DFT results

compound & space group & system & theory & remark & result & lab value \\
\hline
Pd$_5$Si & #63 & - & mBEEF & - & density of electronic states g(E) within roughly 0.4 eV on either side of the Fermi level 0.645 states/eV per atom & - \\
Ta$_2$MoWN$_2$ & #99 & - & PBEsol & - & density of electronic states g(E) within roughly 0.4 eV on either side of the Fermi level 0.238 states/eV per atom; alloy formation enthalpy from the P4/nmm parent compounds TaMoN and TaWN -1.873 meV atom⁻¹ & - \\
In3AsSb2 & P1 & - & LDA & - & density of electronic states g(E) within roughly 0.4 eV on either side of the Fermi level 0.381 states/eV per atom & - \\
Ru$_5$Co$_4$Ni & #83 & - & PBEsol & - & density of electronic states g(E) within roughly 0.4 eV on either side of the Fermi level 1.355 states/eV per atom; spin polarisation in the vicinity of the Fermi level -0.29 %; largest local magnetic moment (spin contribution) 0.745 μB & - \\
C11b Cr2Al & I4/mmm & - & PBEsol & - & density of electronic states g(E) within roughly 0.4 eV on either side of the Fermi level 0.781 states/eV per atom & - \\
MgCo & #227 & neutral Mg monovacancy ($\mathrm{V_{Mg}}$), 24-atom cell & PBEsol & - & density of electronic states g(E) within roughly 0.4 eV on either side of the Fermi level 1.049 states/eV per atom; spin polarisation in the vicinity of the Fermi level -45.69 %; largest local magnetic moment (spin contribution) 1.509 μB & - \\
Zr2Ti5NiSi8 & Pm & - & GAM & - & density of electronic states g(E) within roughly 0.4 eV on either side of the Fermi level 0.526 states/eV per atom & - \\
ScFe4Al8 & I4/mmm & - & HISS & - & density of electronic states g(E) within roughly 0.4 eV on either side of the Fermi level 0.290 states/eV per atom; spin polarisation in the vicinity of the Fermi level -25.11 %; largest local magnetic moment (spin contribution) 2.664 μB & ordered moment 1.23 μB (single crystal, for Fe, 8 K, single-crystal neutron diffraction) \\
IrAg$_2$CuAl$_4$ & #156 & substitutional Au impurity at the Ir site ($\mathrm{Au_{Ir}}$), 1 in 4 & rev-vdW-DF2 & - & density of electronic states g(E) within roughly 0.4 eV on either side of the Fermi level 0.218 states/eV per atom & - \\
TiAgCuAl$_9$ & #99 & - & mBEEF & - & density of electronic states g(E) within roughly 0.4 eV on either side of the Fermi level 0.411 states/eV per atom & - \\
gamma′-tetracobalt nitride & - & substitutional Cd impurity at the Co site ($\mathrm{Cd_{Co}}$) (14-fold site), 12.5% Cd & optB86b-vdW & - & density of electronic states g(E) within roughly 0.4 eV on either side of the Fermi level 1.168 states/eV per atom; spin polarisation in the vicinity of the Fermi level -48.27 %; net μ$_{spin}$ per cell 6.475 μB; largest local magnetic moment (spin contribution) 1.712 μB & - \\
MnPt$_{14}$Pd & #123 & - & HSE06 & - & density of electronic states g(E) within roughly 0.4 eV on either side of the Fermi level 0.684 states/eV per atom; spin polarisation in the vicinity of the Fermi level -29.36 %; largest local magnetic moment (spin contribution) 4.307 μB & - \\
HfNi$_2$Si$_2$ & #139 & - & rev-vdW-DF2 & - & density of electronic states g(E) within roughly 0.4 eV on either side of the Fermi level 0.546 states/eV per atom & - \\
paramontroseite vanadium(IV) oxide & #62 & substitutional Nb impurity at the vanadium site ($\mathrm{Nb_{V}}$), 1 in 8 & HSE06 & - & density of electronic states g(E) within roughly 0.4 eV on either side of the Fermi level 0.002 states/eV per atom; net μ$_{spin}$ per cell 8 μB; largest local magnetic moment (spin contribution) 1.591 μB & - \\
TiNbAl2 & P4/mmm & neutral Nb vacancy, 32-atom cell & HSEsol & - & density of electronic states g(E) within roughly 0.4 eV on either side of the Fermi level 0.470 states/eV per atom & - \\
TiIrGe & P-6m2 & Ga substituting for Ge, 1 in 12 & r2SCAN & - & density of electronic states g(E) within roughly 0.4 eV on either side of the Fermi level 0.609 states/eV per atom & - \\
Ga$_4$N$_3$As & #31 & - & HSEsol & doubtful & density of electronic states g(E) within roughly 0.4 eV on either side of the Fermi level 0.061 states/eV per atom & - \\
BaSn$_4$Sb$_2$ & #166 & neutral Sn monovacancy ($\mathrm{V_{Sn}}$) (10-fold site), 28-atom cell & PBEsol & doubtful & density of electronic states g(E) within roughly 0.4 eV on either side of the Fermi level 0.457 states/eV per atom & - \\
IrRhPt$_4$Al$_8$ & #10 & - & HSEsol & - & density of electronic states g(E) within roughly 0.4 eV on either side of the Fermi level 0.114 states/eV per atom; alloy formation enthalpy from the R$\bar{3}$m parent compounds RhPt$_2$Al$_4$ and IrPt$_2$Al$_4$ 0.235 meV atom⁻¹ & - \\
disilicon carbide & #10 & - & AM05 & - & density of electronic states g(E) within roughly 0.4 eV on either side of the Fermi level 0.121 states/eV per atom & - \\
Zr$_3$Zn$_3$N & #227 & substitutional Ti impurity at the Zr site ($\mathrm{Ti_{Zr}}$), 1 in 12 & r2SCAN+SOC & - & density of electronic states g(E) within roughly 0.4 eV on either side of the Fermi level 0.619 states/eV per atom & - \\
CsSnSb & C2/m & neutral Sn vacancy, 36-atom cell & r2SCAN & - & density of electronic states g(E) within roughly 0.4 eV on either side of the Fermi level 0.272 states/eV per atom & - \\
TaTi2Si3 & P2/m & - & r2SCAN+SOC & - & density of electronic states g(E) within roughly 0.4 eV on either side of the Fermi level 0.529 states/eV per atom & - \\
Zr$_2$MoCu & #225 & - & PBEsol & - & density of electronic states g(E) within roughly 0.4 eV on either side of the Fermi level 0.719 states/eV per atom & - \\